Fe2P-type barium diiodide by PBE+D3(BJ) => static relative permittivity 12.7
Sn3S2Se (space group C2/m), +2% axial strain along [001] at fixed cross-section by optB88-vdW => calculated band gap 0.41 eV
L12-ordered AuNi3 by DFT (PBE) => elastic stiffness c44 93.69 GPa, maximum local spin moment 0.544 μ_B, VRH Poisson's ratio 0.331, speed of sound (longitudinal, polycrystalline) 4.674 km/s, polycrystalline shear wave velocity 2.349 km/s, elastic-constant Debye temperature T_D 336.6 K
Ni3AlC (space group Pm-3m) by DFT (r2SCAN) => crystal density 6.825 g/cm³, average nearest-neighbor distance 2.025 Å, a 3.740 Å, average nearest-neighbor distance at the 2-coordinate Ni site 1.870 Å
MnVO3 (space group R-3), P = 1.5 GPa by PET-OMat-S (machine-learned potential) => average volume per atom 11.0 A^3/atom
Au2Sn (space group P6_3/mmc) by DFT (PBEsol) => E_f -0.02 eV/atom
WReS2Se2 (space group Pm) by TPSS => mean density of states in a window of roughly ±0.4 eV centred on E_F 0.178 states/eV per atom
GeSi3C3Sn (space group P3m1), ε_biax = -1.5% in the (0001) plane by DFT (PBEsol) => average volume per atom 13.6 A^3/atom
TaGe (space group F-43m) by rSCAN => mean density of states in a window of roughly ±0.2 eV centred on E_F 0.685 states/eV per atom, average electron speed at the Fermi level 4.367 10⁵ m/s, elastic stiffness c11 110.3 GPa, elastic stiffness c12 89.19 GPa, elastic stiffness c44 -6.86 GPa
K2HfMoO6 (space group P4/mmm) by DFT (PBE) => E_f -2.46 eV/atom
MoSeTe (space group P3m1), P3m1 chemical order, 7% hetero-pairs by rev-vdW-DF2 => E_f -0.42 eV/atom
LiCd (space group Pm-3m), P = 1 GPa by DFT (r2SCAN) => average volume per atom 17.4 A^3/atom
AlInGa2O6 (space group P-3m1) by DFT (PBEsol) => average volume per atom 10.7 A^3/atom
3C-metallic silver by r2SCAN+rVV10 => mean density of states in a window of roughly ±0.2 eV centred on E_F 0.255 states/eV per atom, average electron speed at the Fermi level 14.78 10⁵ m/s
ordered Ga0.5Al0.5N (space group P3m1) by RPBE => average volume per atom 11.7 A^3/atom
In2GaAlN4 (space group R3m) by DFT-LDA => average volume per atom 12.9 A^3/atom
RuIr (space group P4/mmm), in the unit cell of NbIr by DFT (PBEsol) => average nearest-neighbor distance 2.785 Å, average nearest-neighbor distance at the 12-coordinate Ru site 2.803 Å
PtNi3 (space group R-3m), spins ferromagnetic by DFT (PBE) (remark: doubtful: it includes the strain energy of another functional's geometry) => E_f 0.04 eV/atom
ZrV2W3 (space group Cmmm) by DFT-LDA => calculated band gap 0.00 eV
ZrSnGe4Si2O16 (space group Cm), -2.4% uniaxial strain along [001], other dimensions held by DFT (r2SCAN) => average nearest-neighbor distance 1.842 Å, shortest center-to-vertex distance in the Zr coordination polyhedron 1.999 Å, distance from zirconium to the furthest atom in its first coordination sphere 2.097 Å
cubic SrTiO3 (space group Pm-3m) by WC => average volume per atom 11.9 A^3/atom; vs measured: volume = 11.91 Å³/atom (diffraction)
SnSi5C6 (space group P3m1), +2.4% axial strain along [0001] at fixed cross-section by PBE0@PBE => calculated band gap 2.23 eV
Pb3Si3C4Ge2 (space group P3m1), uniaxially strained by -1% along [1-100] by rev-vdW-DF2 => mean density of states in a window of roughly ±0.4 eV centred on E_F 0.185 states/eV per atom, E_strain 0.644 meV per atom, σ (uniaxial, tension positive) -1.280 GPa
YHgCr3O8 (space group P6_3mc) by PBE+U => total magnetic moment per atom 0.54 μB per atom